Simulation summary

Calculations on cubic cesium manganese trichloride with SCAN yield a largest spin moment on one atom of 4.400 μB.
Calculations on NaTbS2 (R-3m, rhombohedral) with PBE0-1/3 yield a largest spin moment on one atom of 5.910 μB.
With PBE0-1/3, we obtain for Mg4VO5 (I4/m) (spins up-up-down) a largest spin moment on one atom of 2.643 μB and an energy relative to the parallel start of -24.18 meV per V atom.
With r2SCAN50, we obtain for Li2NiO2 (P-3m1, trigonal) (FM configuration) a largest spin moment on one atom of 1.794 μB.
With HSE, we obtain for Rb2LiCrI6 (P-3m1, trigonal) (ε_biax = -2.25% in the (0001) plane) a largest spin moment on one atom of 3.154 μB.
With GGA-PBEsol, we obtain for CsKUBr6 (F-43m, cubic) a largest spin moment on one atom of 1.925 μB.
Calculations on vanadium monotelluride (Cmcm, orthorhombic) with HSE yield a largest spin moment on one atom of 2.437 μB.
Calculations on MgCrF5 (C2/c, monoclinic) (FM configuration) with MGGAC yield a largest spin moment on one atom of 2.844 μB.
With M06-SX, we obtain for RbTiBr3 (P63/mmc, hexagonal) a largest spin moment on one atom of 0.774 μB.
With r2SCAN+rVV10, we obtain for CoC4N2H4I2 (Cmmm, orthorhombic) a largest spin moment on one atom of 0.974 μB.
Calculations on BaCdMnO4 (Fmm2, orthorhombic) with HLE16 yield a largest spin moment on one atom of 3.374 μB.
Calculations on Tl2RuCl2Br4 (C2/m, monoclinic) with HSE yield a largest spin moment on one atom of 1.623 μB.
With HSE, we obtain for HoAs2O4I (P4/mmm) a largest spin moment on one atom of 3.928 μB.
Calculations on LiCrS2 (C2/m, monoclinic) (at a pressure of 1.5 GPa) with mBJ yield a largest spin moment on one atom of 2.693 μB. Experiment gives LiCrS2 (P-3m1) at ambient pressure an ordered moment of 2.26 μB (for Cr, by neutron scattering).
Calculations on MnBeSe2 (I-42d, tetragonal) with r²SCAN (remark: not the ground state) yield a largest spin moment on one atom of 4.425 μB.
With MS1, we obtain for Ni2CoGaO6 (R3, rhombohedral) (ε_biax = +3% in the (0001) plane) a largest spin moment on one atom of 1.493 μB.
With HSE, we obtain for Tl2MnSiS4 (I-42m, tetragonal) (fixed Tl2MnSiSe4 cell) a largest spin moment on one atom of 4.557 μB.
Calculations on CsPrCdSe3 (Cmcm) (-1% biaxial strain in the (001) plane) with HSE yield a largest spin moment on one atom of 1.999 μB.
With HSE, we obtain for TiVCr2N4 (Pmm2, orthorhombic) (at a pressure of 1.5 GPa) (remark: doubtful) a largest spin moment on one atom of 2.642 μB.
With r²SCAN, we obtain for Y5Mo2O12 (C2/m, monoclinic) (+1.5% [100] uniaxial strain) a largest spin moment on one atom of 0.338 μB, an energy relative to the unstrained cell of 2.032 meV/atom and a uniaxial stress, positive in tension of 3.478 GPa.
With HSE, we obtain for Sr2Ag2CoO2Se2 (I4/mmm, tetragonal) a largest spin moment on one atom of 2.634 μB. Measurements on Sr2Ag2CoO2Se2 (I4/mmm) find an ordered moment of 3.7 μB (for Co, 5 K, powder neutron diffraction).
With HSE06+D3(BJ), we obtain for PtV2Se6 (C2/m, monoclinic) (magnetic ordering: ferromagnetic) a largest spin moment on one atom of 1.634 μB.
Calculations on CuFeBr2I2 (P1, triclinic) with PBEsol+SOC yield a largest spin moment on one atom of 3.501 μB and a largest orbital moment on one atom, in size of 0.090 μB.
Calculations on Ca3MnN3 (Cmcm, orthorhombic) with r²SCAN (remark: not the ground state) yield a largest spin moment on one atom of 1.800 μB.